Computed values

Q: What does GGA-PBEsol give for GeHfO4 in P21/m (-1.5% uniaxial strain along [100])?
A: The distance from O to its farthest first-shell neighbor is 2.125 Å and the ⟨ε⊥⟩ is 0.087 %.

Q: What does r²SCAN give for NiAgCu₂ intermetallic in I4̄m2 (+1.2% uniaxial strain along [110])?
A: The ⟨ε⊥⟩ is -0.433 %.

Task: estimate the PET-MAD-S 1.6+D3(BJ) (machine-learned potential) result for Bi₂Sb₂Se₃Te₃ in Cm.
Answer: E_form -0.28 eV per atom

Q: What does CHGNet 0.3.0 (machine-learned potential) give for Mn₃Co₂O₅ (manganese cobalt oxide) in R3̄m (remark: without LO-TO splitting)?
A: The maximum zone-center phonon frequency (no LO-TO splitting) is 358 cm-1.

Q: What does GFN1-xTB (tight binding) give for SnTi₃Se₈ (tin titanium selenide) in P4̄ (remark: doubtful: it relaxed to a cell whose proportions differ from the given one's by over 8%)?
A: The computed smallest direct gap is 0.825 eV.

Task: estimate the r²SCAN result for MgB2H8 in P42nm.
Answer: electron band mass 0.60 m_0

Q: What does GGA-PBE give for TaSiC2 in Pm (-0.75% uniaxial strain along [001])?
A: The DOS near EF (about ±0.4 eV) is 0.350 states/eV per atom, the strain energy per atom is 0.422 meV per atom and the σ (uniaxial, tension positive) is -1.570 GPa.

Q: What does r²SCAN give for Na₃BN₂ in P2₁/c?
A: The lattice parameter a is 5.673 Å, the b-axis length is 7.869 Å, the lattice parameter c is 7.808 Å, the ρ_calc is 2.203 g cm⁻³, the ⟨dNN⟩ is 1.890 Å and the β angle of the conventional unit cell is 111.2 °.
Experimentally, it has a = 5.724, b = 7.944, c = 7.893 Å (X-ray powder diffraction, on the paper's own axes) and a density of 2.1 g/cm³ (monoclinic).

Q: What does GGA-PBEsol give for TiZr₂NbSi₄ (titanium zirconium niobium silicide) in Pmmm (-1.2% biaxial strain in the (001) plane)?
A: The lattice parameter a is 3.674 Å, the b-axis length is 4.515 Å, the lattice parameter c is 7.682 Å, the ρ_calc is 5.676 g cm⁻³, the ⟨dNN⟩ is 2.624 Å and the min. Si–1NN distance is 2.575 Å.

Q: What does GGA-PBE give for cubic Ba2BiTaO6 in Fm-3m (+1.5% uniaxial strain along [001], other dimensions held) (remark: without LO-TO splitting)?
A: The maximum zone-center phonon frequency (no LO-TO splitting) is 763 cm-1.

Q: What does GGA-PBE give for ScGaBiAlO₆ in R3?
A: The lattice parameter a is 5.350 Å, the lattice parameter c is 13.62 Å, the ρ_calc is 6.591 g cm⁻³ and the ⟨dNN⟩ is 1.997 Å.

Task: estimate the GGA-PBE result for LiScF4 in R-3m (at 7.5 GPa).
Answer: V/N 10.4 Å^3/atom

Task: estimate the PET-OMat-S (machine-learned potential) result for Zn₂VGe₂ (zinc vanadium germanide) in Imm2.
Answer: E_form 0.12 eV per atom

Q: What does GGA-PBEsol give for titanium carbide (TiC) in P6₃/mmc (+2% biaxial strain in the (10-10) plane)?
A: The V/N is 12.0 Å^3/atom.
Measurements on unstrained TiC (Fm-3m) find a volume of 10.13 Å³/atom (diffraction).

Q: What does LDA give for a two-dimensional structure of ordered Mo₀.₅W₀.₅Te₂ (-1.5% biaxial strain in its plane)?
A: The lowest zone-center optical phonon frequency (negative if imaginary) is 77.93 cm-1.

Q: What does HSEsol give for Ga₂AlAs₃ (gallium aluminum arsenide) in Imm2 (-1.6% biaxial strain in the (001) plane)?
A: The computed smallest direct gap is 1.746 eV.

Task: estimate the HSE06 result for SbNbS₄ in P6̄m2.
Answer: computed electronic band gap 0.00 eV

Task: estimate the GGA-PBE result for CoNi₃Si₈ (cobalt nickel silicide) in Pmmm (-1% biaxial strain in the (001) plane).
Answer: lattice parameter a 3.791 Å, b-axis length 5.346 Å, lattice parameter c 7.719 Å, ρ_calc 4.879 g cm⁻³, ⟨dNN⟩ 2.320 Å and min. Co–1NN distance 2.314 Å

Q: What does PET-OMat-S (machine-learned potential) give for ordered GaP₀.₇₅As₀.₂₅ in Cm?
A: The V/N is 21.6 Å^3/atom.

Q: What does HSE06@PBE give for Ga₄TeSeS₂ in P3m1 (-0.8% biaxial strain in the (0001) plane)?
A: The computed smallest direct gap is 0.857 eV.

Task: estimate the rSCAN result for a sheet of BiSbTe3 (+0.75% biaxial strain in its plane).
Answer: electron band mass 0.11 m_0

Q: What does PBE+D3(BJ) give for HfSnS4 in P-3m1 (at 2 GPa)?
A: The volume strain εV is -5.015 %.

Q: What does GGA-PBEsol give for LaNiBN in P4/nmm (+2.4% biaxial strain in the (110) plane)?
A: The computed electronic band gap is 0.00 eV.
Experiment gives unstrained LaNiBN (P4/nmm) a band gap of 0 eV (a metal, no gap).

Q: What does GGA-PBEsol give for Ba2CaNb3O9 in Cmmm (+2% uniaxial strain along [100])?
A: The lattice parameter a is 5.843 Å, the b-axis length is 16.95 Å, the lattice parameter c is 4.031 Å, the ρ_calc is 6.135 g cm⁻³, the ⟨dNN⟩ is 2.177 Å and the min. Ba–1NN distance is 2.824 Å.